Computed values

crystal & symmetry & observed & functional & calculated band gap [eV] \\
\hline
Zr$_5$C$_4$O & C2/m, monoclinic & - & r2SCAN & 0.00 \\
SrAgGe3 & I4mm & - & r2SCAN & 0.00 \\
Sn$_8$CuPd$_3$ & Pm$\bar{3}$m, cubic & - & r2SCAN & 0.00 \\
AuTlS$_2$ & P2$_1$/c, monoclinic & - & HSE06 & 0.94 \\
FeMn$_2$Si & F$\bar{4}$3m, cubic & - & r2SCAN & 0.00 \\
NOI & Pmc2$_1$, orthorhombic & - & HSE06 & 2.10 \\
HfCd$_2$F$_8$ & I$\bar{4}$2m, tetragonal & - & HSE06 & 6.79 \\
SnAu$_2$BaSe$_4$ & I222, orthorhombic & - & DD-r²SCANH with spin-orbit coupling & 1.44 \\
Al$_2$Rb$_2$Se$_3$S & P$\bar{1}$, triclinic & - & HSE06 & 3.82 \\
Cd$_2$Be$_3$Si$_5$P$_{10}$ & C2, monoclinic & - & PBE & 1.16 \\
PtRb$_2$Se$_5$ & P2$_1$/m, monoclinic & - & HSE06 & 1.20 \\
VNa$_3$O$_4$ & I$\bar{4}$2m, tetragonal & - & HSE06 & 5.60 \\
Li$_2$NaPO$_4$ & I$\bar{4}$2m, tetragonal & - & HSE06 & 7.37 \\
ilmenite-type MgGeO$_3$ & - & MgGeO3 (Pbca): optical gap = 5.68 eV (polycrystal, 295 K, diffuse reflectance) & r²SCAN0 & 7.53 \\
CdK$_2$Te$_2$ & Ibam, orthorhombic & - & PBE & 1.79 \\
high-temperature clinoenstatite (MgSiO3) & C2/c & MgSiO3 (enstatite, Pbca): band gap = 8.8 eV (300 K, normal-incidence specular reflectance) & HSE06 & 6.58 \\